{"compound": "CsCl-type NiMn", "system": "biaxial ε∥ = +1%, (001) plane", "method": "GGA-PBE", "mass per unit volume [g/cm^3]": 7.543, "mean nearest-neighbour distance [Å]": 2.533, "distance from manganese to the closest atom in its first coordination shell [Å]": 2.533, "longest Mn bond length in the first coordination shell [Å]": 2.533, "strain perpendicular to the (001) plane [%]": -1.554}
{"compound": "TiPtS2Se2", "space_group": "P2/m", "method": "HSE", "theoretical smallest valence-to-conduction band gap at the same k-point [eV]": 0.799}
{"compound": "Li3PS4", "space_group": "I-42m", "method": "GLLB-SC", "theoretical VBM–CBM gap [eV]": 4.92}
{"compound": "WCrSe4", "space_group": "P-6m2", "method": "LDA", "remark": "doubtful: it includes the strain energy of another functional's geometry", "formation enthalpy [eV/atom]": -0.55}
{"compound": "MoCoNiSi3", "space_group": "R3m", "system": "+1.6% (0001) biaxial strain, out-of-plane dimension fixed", "method": "GGA-PBEsol", "average DOS within approximately ±0.2 eV of the Fermi level [states/eV per atom]": 0.729, "E(ε) − E(0) [meV atom⁻¹]": 8.951, "mean in-plane stress σ∥ (positive = tensile) [GPa]": 6.347}
{"compound": "ordered LiIn0.5Al0.5Te2", "space_group": "I-4", "method": "PET-MAD-S 1.6 (machine-learned potential)", "Voigt–Reuss–Hill shear modulus [GPa]": 12.63, "E_Hill [GPa]": 32.70, "elastic constant C11 [GPa]": 35.76, "elastic constant C12 [GPa]": 19.04, "elastic constant C13 [GPa]": 22.73, "elastic constant C33 [GPa]": 39.37}
{"compound": "CdAl2SnO6", "space_group": "P-3m1", "system": "biaxial ε∥ = +1.5%, (0001) plane", "method": "MACE-MPA-0+D3(BJ) (machine-learned potential)", "E(ε) − E(0) [meV atom⁻¹]": 1.730, "mean in-plane stress σ∥ (positive = tensile) [GPa]": 1.312}
{"compound": "Ga2Al4As3Sb3", "space_group": "Cm", "system": "biaxial ε∥ = -0.75%, (100) plane", "method": "GGA-PBEsol", "theoretical VBM–CBM gap [eV]": 0.33}
{"compound": "Sr3FeTa2O9", "space_group": "C2", "method": "PBE+U", "maximum local spin moment [μB]": 3.740}
{"compound": "Ag", "method": "GFN1-xTB (tight binding)", "mean atomic volume [A^3/atom]": 18.9, "expt.": "volume 17.06 Å³/atom (diffraction)"}
{"compound": "Li3Au", "space_group": "Fm-3m", "method": "PBE+D3", "remark": "without LO-TO splitting", "highest optical phonon frequency at Γ [cm^-1]": 416}
{"compound": "Sr2ScNbO6", "space_group": "I4/m", "method": "rVV10", "remark": "doubtful", "reciprocal of the direction-averaged inverse hole effective mass [m0]": 2.147}
{"compound": "TaNbC2", "space_group": "R-3m", "system": "-1.5% biaxial strain in the (0001) plane", "method": "MS2", "average DOS within approximately ±0.2 eV of the Fermi level [states/eV per atom]": 0.314, "avg. Fermi velocity vF [10⁵ m/s]": 8.018}
{"compound": "ordered W0.75Mo0.25S0.25Se1.75", "space_group": "P3m1", "system": "biaxial ε∥ = +1%, (0001) plane", "method": "GFN1-xTB (tight binding)", "mean atomic volume [A^3/atom]": 19.1}
{"compound": "AuCu3-type LaPb3", "method": "GGA-PBEsol", "mean atomic volume [A^3/atom]": 29.0, "expt.": "volume 30.16 Å³/atom (diffraction)"}
{"compound": "Ru4GeSi3", "space_group": "R3", "system": "+2.4% biaxial strain in the (11-20) plane", "method": "GGA-PBEsol", "cell parameter along the c axis [Å]": 8.451, "mass per unit volume [g/cm^3]": 8.563, "mean nearest-neighbour distance [Å]": 2.395, "distance from silicon to the closest atom in its first coordination shell [Å]": 2.375, "longest Si bond length in the first coordination shell [Å]": 3.045, "strain perpendicular to the (11-20) plane [%]": -1.672}